DFT results

When MoAu5 (space group P-62m) (+2% biaxial strain in the (0001) plane) is calculated with DFT (r2SCAN), the computed bandgap energy is 0.00 eV. We ran LMBJ on ordered ZnS0.25Se0.75 (space group Amm2) (-1% uniaxial strain along [010]) and found that its directionally averaged hole effective mass (harmonic mean) is 0.430 m_0. When Cd2Pb4I11Br (space group Pm) (on the lattice of Sr2Pb4I11Br) is calculated with hybrid DFT (HSE06), the computed Eg (direct) is 2.618 eV. We ran v2-sregTM on CaPd4O8 (space group R-3m) (on the lattice of BaPd4O8) and found that its DOS within ~0.4 eV of EF is 0.711 states/eV per atom. When CdZn4S2Se3 (space group R3m) is calculated with PET-OMat-S (machine-learned potential), the heat of formation is -0.71 eV atom⁻¹. We ran HSEsol on TiCoNiZn (space group F-43m) and found that its computed bandgap energy is 0.00 eV. We ran DFT (r2SCAN) on Ga3AlNBi3 (space group Pmm2) and found that its average volume per atom is 25.2 A^3/atom. When ordered Hf1.5Ti0.5Fe (space group Amm2) (on the lattice of Hf3TiRu2) is calculated with DFT (r2SCAN), the magnetization M is 0.40 μB/atom. When TaW3S2Se6 (space group P-6m2) is calculated with GFN1-xTB (tight binding), the average volume per atom is 18.3 A^3/atom. We ran HISS on C28H16S2 (space group P21/c) and found that its computed bandgap energy is 2.79 eV. We ran DFT (LDA) on BaTa4C6 (space group P4/mmm) (+2% uniaxial strain along [110]) and found that its DOS within ~0.4 eV of EF is 0.535 states/eV per atom. We ran DFT (LDA) on YbAs (space group Fm-3m) and found that its average volume per atom is 22.2 A^3/atom. As measured, it has a volume of 23.12 Å³/atom (diffraction).